Within HSE06+D3, ZrSe2 (zirconium diselenide) (R-3m, No. 166) (remark: doubtful: two programs disagree under rev-vdW-DF2) is found to have a calculated bandgap of 0.98 eV. Experimentally, ZrSe2 (P-3m1) has an optical gap of 1.2 eV (nominal composition, actually Se-deficient, optical measurements).

the indium gallium aluminum phosphide InGa4AlP6 (Pmm2, No. 25) (ε = +3% along [001], all other strain components zero) was studied in PBEsol, where its calculated bandgap equals 1.34 eV.

Within DD-r2SCANH, LiTaO3 (lithium tantalate) (Pnma, No. 62) (at 6 GPa) (remark: doubtful: the step to a band edge, which was taken from another method's bands, may not hold here) is found to have a calculated bandgap of 5.18 eV. When LiTaO3 (R3c) at ambient pressure is measured, the band gap is 4.7 eV.

Within r2SCAN, Ti2Au2AlTl intermetallic (P-4m2, No. 115) is found to have a calculated bandgap of 0.58 eV.

Within LDA, ZrAgZn intermetallic (P-62m, No. 189) (+3.6% [0001]/[1-100] shear strain) is found to have a calculated bandgap of 0.00 eV.

Within rev-vdW-DF2, Sn3Br4I2 (P-3m1, No. 164) is found to have a calculated bandgap of 1.80 eV.

Within HSE06, the rubidium zinc arsenide RbZn4As3 (P4/mmm, No. 123) (ε_biax = +0.5% in the (001) plane) is found to have a calculated bandgap of 0.58 eV. In the lab, unstrained RbZn4As3 (P4/mmm) shows a band gap of 0.58 eV (polycrystal, Arrhenius fit of intrinsic resistivity above 595 K).

K2TeO4 (potassium tellurate) (I4/mmm, No. 139) (in the unit cell of Rb2TeO4) was studied in HSE06, where its calculated bandgap equals 2.56 eV.

Ca3SiO (Imma, No. 74) was studied in LDA, where its calculated bandgap equals 0.00 eV. Experimentally, it has a band gap of 0.87 eV (powder, diffuse reflectance).

Within HSE06, Ba5Bi2OSe (P4/mmm) is found to have a calculated bandgap of 1.07 eV.

Rb2K2CdP2 (R-3m) was studied in HSE06, where its calculated bandgap equals 1.38 eV.

Within CAM-B3LYP, Zn4O3Se (I-42m, No. 121) is found to have a calculated bandgap of 4.72 eV.